DFT results

In2GaP2As (Imm2), (010) surface, 6.1 Å film; DFT (LDA); calculated band gap: 0.31 eV
orthorhombic PSi, 2D form, 2 layers thick; PBEsol+D3; calculated band gap: 1.33 eV [experiment: bulk PSi (Cmc21): band gap = 1.71 eV]
Mg₄O₅Zn (C2/m), (100) face, 8.6 Å slab; DFT-PBEsol (remark: doubtful: the gap is so narrow that the bands may be crossed or inverted); calculated band gap: 0.12 eV
Hf₃MoN₆Ti₂ (P-62m); DFT-PBE; calculated band gap: 0.00 eV
hexagonal Y2O2S (P-3m1), (11-20) surface, 3.8 Å film; DFT (LDA); calculated band gap: 2.56 eV [experiment: bulk Y2O2S (P-3m1): band gap = 4.7 eV]
BCo, (100) slab, thickness ~8 Å, Ni replacing the outermost Co atoms; DFT (LDA); calculated band gap: 0.00 eV
AsO₆PbSb (P312), (11-20) face, 10.4 Å slab; DFT-r2SCAN; calculated band gap: 2.89 eV
ilmenite CdSnO3 (R-3); HSE06@PBE; calculated band gap: 2.70 eV [experiment: band gap = 3.07 eV (ilmenite)]
Pb₅Se₄Te (C2/m), (100) face, 18.9 Å slab; optB86b-vdW; calculated band gap: 0.50 eV
Ge₂N₄Si (I-42d); HSE06@PBE; calculated band gap: 3.67 eV
TaTe₂ (P6₃/mmc), 2D form, thickness 1 layer; rSCAN; calculated band gap: 0.00 eV [experiment: bulk TaTe2 (C2/m): band gap = 0 eV (metallic, no gap)]
YLuO3 (C2/m); PBE0@PBE; calculated band gap: 6.66 eV
Mo₆W (R-3); DFT-PBEsol; calculated band gap: 0.00 eV
GaO₃Y (R3c); PBE0@PBE; calculated band gap: 5.73 eV
InGaAl2O6 (R3); HSE06@PBE; calculated band gap: 4.93 eV
Ga6SeS5 (Cm); PBE0@PBE; calculated band gap: 2.78 eV
zinc-blende AlAs, (110) face, 16.2 Å slab; HSE06@PBE; calculated band gap: 1.68 eV [experiment: bulk AlAs (F-43m): band gap = 2.16 eV (298 K)]
OSn (Pmn2₁), 2D form, 3 layers thick; GLLB-SC; calculated band gap: 3.25 eV [experiment: OSn (P4/nmm): optical gap = 4.2 eV (nanostructure, 1 layer, electron energy-loss onset)]
Co₅Ru (C2/m), (100) face, 6.1 Å slab; DFT-PBEsol; calculated band gap: 0.00 eV
WMoO6 (Pmn21); rev-vdW-DF2; calculated band gap: 1.23 eV
GeMg₂N₄Sn (Pc); HSE06@PBE; calculated band gap: 2.81 eV
wurtzite SeZn; PBE0@PBE; calculated band gap: 3.13 eV [experiment: band gap = 2.8 eV (wurtzite, 0 K, direct)]
Au₄Cu (R-3m); DFT-PBE; calculated band gap: 0.00 eV
orthorhombic GeS, 2D form, 4 layers thick; DFT (LDA); calculated band gap: 1.26 eV [experiment: GeS (Pnma): band gap = 1.6 eV (nanostructure, 60 layers, absorption edge)]